DFT results

| crystal | symmetry | system | functional | result | experiment |
|---|---|---|---|---|---|
| Y3ScO6 | R-3 | temperature: 2400 | PET-MAD | average coefficient of linear thermal expansion between 300 K and 2400 K from MD simulations using a universal machine-learning potential 10.5 ppm/°C; thermal expansion anisotropy (max − min over the cell axes) from 300 K to 2400 K in MD with a universal interatomic potential 3.1 ppm/°C | - |
| beryllium aluminate (BeAl2O4) | P6_3mc, #186 | - | r2SCAN | total magnetic moment per atom 0.00 μB per atom | - |
| Ni3O5 (nickel oxide) | C2/c, #15 | - | PBE | shear modulus 75 GPa; modulus of elasticity 199 GPa | - |
| Hg3AsO4I | Pc, #7 | - | r2SCAN | mass per unit volume 8.86 g/cc; ΔE vs. competing phases 41 meV per atom; cohesive energy 2.61 eV atom⁻¹ | - |
| NaSr2TcH6 (sodium strontium technetium hydride) | Fm-3m, #225 | - | r2SCAN | enthalpy of formation -0.53 eV atom⁻¹ | - |
| SrFeReN4 | P-42c | - | a test of r2SCAN's magnetic order (no splitting calculated) | average altermagnetic splitting ⟨ΔE⟩ from HSE06 0.000 eV | - |
| stannite ZnCu2GeTe4 | - | - | HSE06 | calculated min. direct gap 0.57 eV; mass per unit volume 5.85 g/cc; ΔE vs. competing phases -6 meV per atom | density = 6.067 g/cm³ (stannite, 300 K, X-ray) |
| Li3Ru2ZnP3 (lithium ruthenium zinc phosphide) | P4/nmm, #129 | - | r2SCAN | mass per unit volume 4.52 g/cc; ΔE vs. competing phases 32 meV per atom; cohesive energy 3.92 eV atom⁻¹; electronic DOS g(EF) 0.20 per eV per atom | - |
| PO2 | Pmn2_1, #31 | - | r2SCAN+rVV10 | mass per unit volume 2.44 g/cc; ΔE vs. competing phases 102 meV per atom; cohesive energy 5.00 eV atom⁻¹ | PO2 (phase not stated): density = 2.54 g/cm³ (single crystal, 296 K) |
| BaSiB2O6 | P2_1/c, #14 | - | G0W0@r2SCAN (with r2SCAN's spin-orbit coupling added) | calculated smallest direct gap from G0W0 with spin-orbit coupling 8.46 eV; calculated direct QP gap minus fundamental QP gap (G_0W_0, SOC included) 0.02 eV | - |
| intermetallic CaPt2In | Cmc2_1, #36 | - | r2SCAN | mass per unit volume 11.13 g/cc; ΔE vs. competing phases 109 meV per atom; cohesive energy 4.75 eV atom⁻¹; electronic DOS g(EF) 0.35 per eV per atom | - |
| Na2CrTcO6 (sodium chromium technetium oxide) | P2_1/c, #14 | - | r2SCAN+U | total magnetic moment per atom 0.00 μB per atom | - |
| zinc tungstate (ZnWO4) | F-43m, #216 | - | HSE06 | total magnetic moment per atom 0.00 μB per atom | - |
| Ca3LaSbTe3 | Pmma | - | r2SCAN | enthalpy of formation -1.80 eV atom⁻¹ | - |
| V2Re3B3 (vanadium rhenium boride) | I4cm, #108 | - | r2SCAN | bulk modulus 338 GPa | - |
| SrBC2Cl | Ama2, #40 | - | r2SCAN | shear modulus 47 GPa; modulus of elasticity 116 GPa | - |
| VB3O6 | P-1 | - | r2SCAN+U | atomic volume 11.6 Å³/atom | - |
| Y2Hf5O13 | P1 | - | PBE | atomic volume 12.2 Å³/atom | - |
| AsSeI | C2 | - | r2SCAN+rVV10 | atomic volume 30.0 Å³/atom | AsSeI (P21/c): volume = 30.09 Å³/atom (diffraction) |
| Sc6NiTe2 | P-62m | - | PBE | enthalpy of formation -0.69 eV atom⁻¹ | - |
| CoTiVS4 | Imma | - | r2SCAN | enthalpy of formation -1.18 eV atom⁻¹ | - |
| MgHAsO4 | P2/c, #13 | - | HSE06 | calculated electronic band gap 5.27 eV | - |
| intermetallic NaMgBi | P4/nmm, #129 | - | PBE | atomic volume 29.6 Å³/atom | - |
| intermetallic MgFeCo2 | Fm-3m, #225 | - | r2SCAN | total magnetic moment per atom 1.34 μB per atom | - |